crystal  space group  case  experiment  functional  remark  mean atomic volume [Å3/atom]
YAl  Pm-3m  -  -  optB88-vdW  -  23.5
hexagonal ErN₄Ti₃  P6₃/mmc, no. 194  -  -  HSE06  -  10.3
FeCSi  C2/m  without spin polarization  -  PBEsol  -  9.4
ScK<sub>3</sub>H<sub>2</sub>F<sub>4</sub>  C2/m  -  -  HSE06  -  18.1
FeV  Imma  -  FeV (Pm-3m): volume = 12.32 Å³/atom (diffraction)  LDA  doubtful  11.0
MnLaSbO<sub>6</sub>  P312  (0001)-plane biaxial strain: -2%  -  PBEsol  -  12.8
Zr<sub>3</sub>Hf<sub>2</sub>N<sub>4</sub>  P-3m1  under 6 GPa pressure  -  PBEsol  -  12.6
W<sub>3</sub>NbSe<sub>6</sub>Te<sub>2</sub>  P-6m2  uniaxial strain ε = +1.6% along [1-100]  -  rev-vdW-DF2  -  22.1
CuO  R3m  (0001)-plane biaxial strain: +2.4%  unstrained CuO (C2/c): volume = 10.13 Å³/atom (diffraction)  SevenNet-0 (machine-learned potential)  -  11.8
Ir2ZnAl  P42/mmc  -  -  MACE-MPA-0 (machine-learned potential)  -  13.7
NaCs<sub>3</sub>S<sub>4</sub>  Immm  -  -  PBEsol  -  33.6
GaYAg<sub>2</sub>GeO<sub>6</sub>  C2  under 1.5 GPa pressure  -  HSE06  -  14.0